Task: estimate the PET-OMAD-S (machine-learned potential) result for PbSc₂B₂O₇ (space group R32) (under uniaxial strain of -1% in the [0001] direction).
Answer: cell volume per atom 16.5 A^3/atom

Q: What does PBE give for Na₂InScO₄ (space group P3̄m1) (constrained to the Cu₂InScO₄ lattice)?
A: The calculated smallest valence-to-conduction band gap at the same k-point is 1.670 eV.

Task: estimate the SevenNet-l3i5 (machine-learned potential) result for Sc₂GaAlO₆ (space group R3) (external pressure of 10 GPa).
Answer: cell volume per atom 10.0 A^3/atom

Q: What does PBEsol give for anatase TiO₂ (space group I4₁/amd) (external pressure of 4 GPa)?
A: The cell volume per atom is 11.1 A^3/atom.
As measured, TiO2 (I41/amd) at ambient pressure has a volume of 11.35 Å³/atom (298 K, diffraction).